Formula & Symmetry & System & experimental value & Theory & Result \\
\hline
Hg$_{3}$Cu$_{6}$As$_{4}$S$_{12}$ & R3 & - & - & SevenNet-l3i5+D3(BJ) (machine-learned potential) & formation energy from the elements -0.2 eV atom⁻¹ \\
aluminum diboride & P6/mmm & (11$\bar{2}$0) facet, 9.0 Å thick layer & - & GGA-PBEsol & density of electronic states g(E) within roughly 0.2 eV on either side of the Fermi level 0.176 states/eV per atom \\
rutile germanium dioxide & P4$_{2}$/mnm & (100) facet, 11.1 Å thick layer & - & PBE+D3(BJ) & E$_{vac}$ − E$_{CBM}$ 6.2 eV \\
NbTiTa$_{2}$B$_{4}$ & P2/m & - & - & GGA-PBEsol & atomic volume 12 Å³/atom \\
low cristobalite (silica) & - & - & - & GGA-PBEsol & harmonic average of the effective mass of holes over crystal directions 1.773 mₑ \\
HfZr3N4 & C2/m & - & - & r²SCAN & density of electronic states g(E) within roughly 0.4 eV on either side of the Fermi level 0.317 states/eV per atom \\
tetragonal hafnium oxide & - & - & HfO2 (P21/c): volume = 11.53 Å³/atom (diffraction) & GGA-PBEsol & atomic volume 11 Å³/atom \\
alpha-aluminum & - & - & volume = 16.60 Å³/atom (diffraction) & GGA-PBEsol & atomic volume 16 Å³/atom \\